DFT results

PBE run on lithium monoarsenide (space group #123) finished: mass density = 4.167 g/cm3, average nearest-neighbor distance ⟨d_NN⟩ = 2.842 angstrom, a-axis lattice constant = 2.842 angstrom, c = 4.040 angstrom, ⟨d_NN⟩ (As site, 12-fold coordination) = 2.847 angstrom [experimental value: LiAs (monoclinic, P21/c): density = 3.77 g/cm³ (X-ray)]
r2SCAN run on In3PAs2 (space group #44) finished: mass density = 5.278 g/cm3, average nearest-neighbor distance ⟨d_NN⟩ = 2.589 angstrom, a-axis lattice constant = 4.271 angstrom, lattice constant b = 12.81 angstrom, c = 6.038 angstrom, ⟨d_NN⟩ (In site, 4-fold coordination) = 2.616 angstrom
PBEsol run on Ba2ZrNbO6 (barium zirconium niobium oxide) (space group #123) finished: mass density = 6.554 g/cm3, average nearest-neighbor distance ⟨d_NN⟩ = 2.213 angstrom, a-axis lattice constant = 5.835 angstrom, c = 4.129 angstrom, ⟨d_NN⟩ (Nb site, 5-fold coordination) = 2.029 angstrom
PBEsol run on FeAs2 (space group Pnnm) finished: mass density = 7.742 g/cm3, average nearest-neighbor distance ⟨d_NN⟩ = 2.328 angstrom, a-axis lattice constant = 5.251 angstrom, lattice constant b = 5.912 angstrom, c = 2.842 angstrom, ⟨d_NN⟩ (Fe site, 6-fold coordination) = 2.345 angstrom [experimental value: density = 7.4 g/cm³ (loellingite), a = 5.291, b = 5.987, c = 2.88 Å (powder XRD, on the paper's own axes)]